Compound & Symmetry & System & Theory & Cell volume per atom [Å³/atom] & observed \\
\hline
CaCu2Ge2 & I4/mmm & - & AM05 & 16.9 & - \\
cubic MnCoSi & F$\bar{4}$3m & - & DFT-PBEsol & 12.8 & MnCoSi (Pnma): volume 12.27 Å³/atom (diffraction) \\
SnGe7Se5Te3 & Pm & - & rev-vdW-DF2 & 25.8 & - \\
tetrataenite (NiFe) & - & (110) plane strained biaxially by +1% & PET-OMat-S (machine-learned potential) & 11.3 & unstrained NiFe (P4/mmm): volume 11.49 Å³/atom (diffraction) \\
B2 AgMg & Pm-3m & - & DFT (r2SCAN) & 18.0 & volume 18.00 Å³/atom (diffraction) \\
3R-MoSSe & R3m & [11$\bar{2}$0] axis strained uniaxially by +1% & MACE-MPA-0+D3(BJ) (machine-learned potential) & 18.8 & - \\
trigonal TaW$_2$MoN$_4$ & P$\bar{3}$m1 & (0001) plane strained biaxially by -1.6% & MACE-MPA-0 (machine-learned potential) & 10.0 & - \\
rhombohedral TiWCN & R3m & at a pressure of 6 GPa & DFT (r2SCAN) & 9.9 & - \\